r2SCAN predicts that orthorhombic PoO2 [Pbca] has a computed band gap of 2.86 eV. r2SCAN gives a neutral In vacancy in InTi3N2 [P63/mmc] a change of the net moment by a vacancy of 0.00 μB. r2SCAN gives orthorhombic MnAg5Sb2 [Pmm2] a largest atomic moment of 4.24 μB, a magnetisation of 0.00 T, a size of the spin polarisation at Fermi level of 0.00 % and a lead of parallel spins over the best other order of -56 meV per magnetic atom. HSE06 gives triclinic Ag20Ge10OS20 [P-1] a computed band gap of 1.42 eV. PBEsol gives the (100) face of tetragonal Mg3Pd13Si2 [P4/mmm] a surface energy of 1.69 J/m2. r2SCAN gives the (0001) surface of Ta8Pt2C7 [P-3m1] a work function of 4.40 eV. G0W0@r2SCAN predicts that triclinic CuWO4 (start: r²SCAN) has a band gap by G0W0 from r2SCAN of 2.28 eV, a least direct gap within one spin by G0W0 from r2SCAN of 2.33 eV, a splitting of the conduction edge between the spins by G0W0 from r2SCAN of 0.00 eV and a splitting of the valence edge between the spins by G0W0 from r2SCAN of 0.00 eV. Experiment gives it a band gap of 2.3 eV (triclinic, wolframite-related, 300 K, optical absorption). r2SCAN predicts that tetragonal RuSi2 [I4/mmm] has a volume of 14.8 Å³/atom. r2SCAN+rVV10 gives monoclinic Ca2SbN3 [C2/m] a bulk modulus of 142 GPa. HSE06 gives cubic Sr3CdO4 [Pm-3m] a computed band gap of 1.86 eV. r2SCAN+rVV10 predicts that triclinic CsIn2Te4 [P-1] has a mean surface energy of the equilibrium shape of 0.20 J/m², a share of the equilibrium shape on its main form of face of 26 %, a flatness of the equilibrium shape of 1.26, an elongation of the equilibrium shape of 1.98, a sphericity of the equilibrium shape of 0.84 and a formation energy of a 5 nm particle of -0.545 eV per atom. optB86b-vdW predicts that cubic GeTe [Fm-3m] has a computed least direct gap of 0.30 eV. r2SCAN predicts that the (11-1) face of monoclinic IrBi2 [P21/c] has a work function of 4.00 eV. HSE06 gives monoclinic In7Ga5O18 [Cm] a computed band gap of 3.20 eV. HSE06 gives triclinic Au8RuSb7F48 [P-1] a computed band gap of 1.37 eV. r2SCAN gives tetragonal Fe9Zn [P4/mmm] a density of 7.91 g/cm³, an energy above competing phases of 16 meV/atom, a cohesive energy of 4.33 eV/atom and a states at Fermi level of 0.64 per eV per atom. HSE06 gives Ga2S3 [P63cm] a computed band gap of 3.55 eV. Measurements on Ga2S3 (α, monoclinic, Cc) find an optical gap of 3.44 eV. r2SCAN gives rhombohedral Hf6Ta3Sn4C6 [R-3m] a magnetic moment of 0.00 μB/atom. r2SCAN gives orthorhombic Mn9Pt2B8 [Immm] a shear modulus of 143 GPa and a Young's modulus of 350 GPa. r2SCAN+rVV10 gives monoclinic Cu3Sc5In2S10 [P2/m] a magnetic moment of 0.00 μB/atom. r2SCAN+rVV10 gives NaLiSn2N2 [Pm] a formation energy of -0.26 eV/atom. r2SCAN+rVV10 predicts that the (010) surface of Ga3AlO6 [Pna21] (atoms: as cut) has a semilocal ionisation energy of 8.08 eV and a semilocal electron affinity of 4.40 eV. r2SCAN predicts that hexagonal Zn3Ga4N6 [P63mc] has a magnetic moment of 0.00 μB/atom. r2SCAN gives monoclinic Sn5O6 [P21/c] a shear modulus of 24 GPa and a Young's modulus of 57 GPa.